C33, by material and method

tetragonal Mo5Si3 (I4/mcm): calculated: r2SCAN meta-GGA 423 GPa | measured: 390 GPa (single crystal)
D019 MgCd3: calculated: r2SCAN meta-GGA 81.7 GPa | measured: 50 GPa
Se (P3121): calculated: DFT (PBEsol) 103.4 GPa; DFT-LDA 117 GPa; PBE+D4 100.6 GPa; PBEsol+D4 118.7 GPa; AM05 86.08 GPa | measured: 76.1 GPa (trigonal, single crystal, 298 K); 74.1 GPa; 83.6 GPa (single crystal)
ZrSiO4 (I41/amd): calculated: HSE06 hybrid DFT 492.2 GPa; DFT-LDA 491.8 GPa; r2SCAN meta-GGA 480.3 GPa; DFT (PBE) 440 GPa; DFT (PBEsol) 465.4 GPa | measured: 489.3 GPa (zircon, single crystal, 298 K, nonmetamict); 490 GPa (ultrasonic pulse superposition and phase comparison)
zircon-type ErVO4: calculated: HSE06 hybrid DFT 336 GPa; rVV10 304 GPa; DFT-LDA 358 GPa; r2SCAN meta-GGA 336 GPa; PBE0 338 GPa | measured: 313 GPa (Brillouin scattering)
urea (CH4ON2): calculated: r2SCAN+rVV10 77.3 GPa | measured: 54 GPa (293 K, adiabatic constants); 51 GPa (298 K, adiabatic constants)
calcite-type MgCO3: calculated: DFT (PBE) 141 GPa; DFT (PBEsol) 150.3 GPa; HSE06 hybrid DFT 154 GPa; PBE0 154 GPa; r2SCAN meta-GGA 160 GPa | measured: 156 GPa (ultrasonic)
rhombohedral perovskite LaAlO3: calculated: r2SCANh 416 GPa; vdW-DF2 366 GPa; DFT (PBEsol) 405.7 GPa; r2SCAN meta-GGA 429 GPa; DFT (PBE) 378 GPa | measured: 411 GPa (Brillouin scattering and ultrasound)
SrFCl (P4/nmm): calculated: revPBE+D3(BJ) 73.33 GPa; DFT-LDA 92.81 GPa; SevenNet-l3i5 (machine-learned potential) 65.47 GPa | measured: 76.8 GPa (ultrasonic and Brillouin scattering)
Ca(OH)2 (P-3m1): calculated: DFT (PBEsol) 48.8 GPa; DFT (PBE) 28 GPa; PBE+D3 51.4 GPa; r2SCAN meta-GGA 45.4 GPa; vdW-DF-cx 46.5 GPa | measured: 32.6 GPa (portlandite); 35.4 GPa (single crystal, Brillouin scattering); 33.6 GPa (portlandite, single crystal, Brillouin spectroscopy)
B6P (R-3m): calculated: r2SCAN meta-GGA 427 GPa | measured: 360 GPa
mcconnellite (CuCrO2): calculated: HSE06 hybrid DFT 483 GPa; rVV10 444 GPa; r2SCAN meta-GGA 498 GPa; DFT-LDA 594 GPa; DFT (PBEsol) 508 GPa | measured: 470 GPa (experimental value quoted from Aktas et al.)
Pb5Ge3O11 (P3): calculated: PBE0 70.2 GPa; r2SCAN meta-GGA 85.7 GPa; DFT-LDA 100 GPa; HSE06 hybrid DFT 68.8 GPa; DFT (PBE) 64.7 GPa | measured: 94.2 GPa (298 K, ultrasonic); 93 GPa (298 K, ultrasonic pulse superposition)
HoVO4 (I41/amd): calculated: DFT (PBE) 301 GPa; r2SCAN meta-GGA 334 GPa; PBE0 336 GPa; DFT (PBEsol) 329 GPa; DFT-LDA 355 GPa | measured: 310.5 GPa
γ-InSe (R3m): calculated: DFT-LDA 33.89 GPa; r2SCAN+rVV10 and r2SCAN 32.4 GPa; PBEsol+D3(BJ) 50.15 GPa; SevenNet-0+D3(BJ) (machine-learned potential) 21.95 GPa; rev-vdW-DF2 33.24 GPa | measured: 36 GPa
tetragonal KN3 (I4/mcm): calculated: DFT-LDA 44.93 GPa; PET-OMat-S (machine-learned potential) 31.74 GPa; r2SCAN meta-GGA 34.4 GPa; DFT (PBEsol) 34.26 GPa; HSE06 hybrid DFT 33.35 GPa | measured: 32.3 GPa (ultrasonic)